| formula | symmetry | case | functional | remark | result | experimental value |
|---|---|---|---|---|---|---|
| Ge3O8Si | No. 113 | - | HSE06 | - | calculated minimum direct band gap 4.41 eV | - |
| NOSc2 | No. 141 | - | PBEsol | - | modulus of rigidity (G) 149 GPa; modulus of elasticity 360 GPa | - |
| cubic SrTiO3 | Pm-3m | - | r²SCAN | - | decomposition energy ΔEd (compound minus competing phases) -46 meV/atom | - |
| Ca2O6PbZr | No. 146 | - | r²SCAN | - | E_f -2.75 eV atom⁻¹ | - |
| Mg5N12SrZn12 | No. 162 | - | r²SCANh | - | calculated VBM–CBM gap 1.29 eV | - |
| CsIr4NdSi4 | No. 123 | - | r²SCAN | - | volumetric mass density 9.25 g cm⁻³; decomposition energy ΔEd (compound minus competing phases) 49 meV/atom; DOS at EF 0.40 per eV per atom | - |
| scheelite-type O4VY | - | - | r²SCAN | - | atomic volume 11.8 Å^3/atom | O4VY (I41/amd): volume = 13.28 Å³/atom (diffraction) |
| In2Ge2O7 | Fd-3m | (111) surface | r²SCAN+rVV10 | may be polar | surface energy 1.89 J/m² | - |
| chalcopyrite AgAlSe2 | - | - | r²SCAN | - | atomic volume 24.6 Å^3/atom | volume = 23.83 Å³/atom (diffraction) |
| Pb3Ir4O14 | R-3m | - | r²SCAN | - | volumetric mass density 10.28 g cm⁻³; decomposition energy ΔEd (compound minus competing phases) 8 meV/atom; crystal binding energy relative to isolated atoms 4.65 eV atom⁻¹; DOS at EF 0.34 per eV per atom | - |
| GeKO4Y | No. 62 | (010)-oriented surface | r²SCAN+rVV10 | may be polar | surface energy 1.10 J/m² | - |
| AgRb2Te4V | No. 70 | (001)-oriented surface | r²SCAN+rVV10 | - | surface energy 0.16 J/m² | - |